Calculated properties

| Crystal | Space group | Case | Theory | Remark | Result | experimental value |
|---|---|---|---|---|---|---|
| platinum(IV) fluoride | I41md, tetragonal | -0.75% uniaxial strain along [110] | DFT (r2SCAN) | doubtful: the cells may differ in a second way, such as a distortion that only some of them made, so their differences needn't come from the stated change | electron effective mass 4.92 m₀ | - |
| Cr6CoRh | P-4m2, tetragonal | - | optPBE-vdW | doubtful | density of states N(E) averaged over approximately E_F ± 0.4 eV 1.388 states/eV per atom; spin polarisation near the Fermi level -2.79 %; maximum spin magnetic moment on a single atom 0.674 μB | - |
| ZrTa2SiC4 | R3m, rhombohedral | - | DFT (r2SCAN) | - | mean atomic volume 11.0 A^3/atom | - |
| Hf2Nb3N4 | P-3m1, trigonal | on the lattice of Hf2Zr3N4 | DFT (r2SCAN) | - | mean nearest-neighbour distance 2.268 angstrom; d_avg (Nb site to first-shell neighbours) 2.312 angstrom | - |
| Ga2TeSe | P-3m1, trigonal | - | BEEF-vdW | - | computed smallest valence-to-conduction band gap at the same k-point 0.582 eV | GaTe0.5Se0.5 (alloy, monoclinic, C2/m): band gap = 1.8 eV (nanostructure, photoluminescence) |
| Ag2SnTiTe4 | Fmm2, orthorhombic | - | vdW-DF2 | - | harmonic mean of the directional hole effective masses 0.320 m₀ | - |
| HfS2Br2 | C2/m | +4.5% biaxial strain in the (001) plane, other dimensions held | rev-vdW-DF2 | - | direction-averaged in-plane stress σ_ip (positive for tension) 3.491 GPa | - |
| BiVCl6 | R-3, rhombohedral | +2% uniaxial strain along [0001] | TPSS | - | density of states N(E) averaged over approximately E_F ± 0.2 eV 0.751 states/eV per atom; spin polarisation near the Fermi level 100 %; maximum spin magnetic moment on a single atom 1.841 μB | - |
| Cu2Co7Ni | P3m1, trigonal | at 20 GPa | DFT (PBEsol) | - | lattice parameter along the a axis 2.401 angstrom; unit cell dimension c 19.61 angstrom; density 10.15 g cm⁻³; mean nearest-neighbour distance 2.364 angstrom; mean Cu-site bond distance (CN = 12) 2.427 angstrom | - |
| Ga4P3As | R3m | - | DFT (PBEsol) | - | harmonic mean of the directional hole effective masses 0.181 m₀ | - |
| MnNF | Pmn21, orthorhombic | - | DFT (r2SCAN) | doubtful | computed smallest valence-to-conduction band gap at the same k-point 0.607 eV | - |
| tetragonal CHN | - | at 2 GPa | rVV10 | - | mean atomic volume 10.9 A^3/atom | - |
| Ta6Mo | I4/mmm, tetragonal | - | DFT (r2SCAN) | - | mean atomic volume 17.7 A^3/atom | - |
| LiNbRuGe | F-43m | - | hybrid DFT (HSE06) | - | computed bandgap 1.00 eV | - |
| CoPt | P4/nmm, tetragonal | - | DFT-LDA | doubtful | MAE per atom (> 0 for easy axis) 0.526 meV/atom; MAE per unit volume (positive for easy-axis anisotropy) 6.699 MJ/m³ | CoPt (phase not stated): magnetic anisotropy constant = 4.9 MJ/m³ (K1) |
| AuGe4 | Ccce, orthorhombic | - | mBEEF | - | mean atomic volume 18.4 A^3/atom | - |
| tetragonal perovskite strontium tin oxide | - | at 6 GPa | DFT-LDA | - | 50th-percentile optical transition energy 8.995 eV | - |
| LaCoSiP | P4/nmm, tetragonal | - | DFT (r2SCAN) | - | density 5.622 g cm⁻³; mean nearest-neighbour distance 2.442 angstrom; lattice parameter along the a axis 4.123 angstrom; unit cell dimension c 8.928 angstrom; mean Co-site bond distance (CN = 4) 2.280 angstrom | - |
| CoAgInSb | P2/m, monoclinic | - | DFT (PBEsol) | - | formation enthalpy 0.09 eV per atom | - |
| stannic fluoride | C2/c, monoclinic | - | DFT-LDA | - | computed bandgap 2.39 eV | - |
| In2TeSe | Fmmm, orthorhombic | -2.25% biaxial strain in the (010) plane, other dimensions held | hybrid DFT (HSE06) | - | strain energy 6.653 meV/atom; direction-averaged in-plane stress σ_ip (positive for tension) -1.588 GPa | - |
| Sc4CGa2 | I4/mmm, tetragonal | - | hybrid DFT (HSE06) | - | formation enthalpy -0.62 eV per atom | - |
| Mn2AlB2 MAB phase | Cmmm | -1.2% biaxial strain in the (001) plane | DFT (PBEsol) | - | mean atomic volume 8.7 A^3/atom | unstrained Mn2AlB2 (Cmmm): volume = 9.35 Å³/atom (diffraction) |
| BaAg2SiSe4 | I-42m, tetragonal | - | PET-MAD-S 1.6 (machine-learned potential) | - | mean atomic volume 26.3 A^3/atom | - |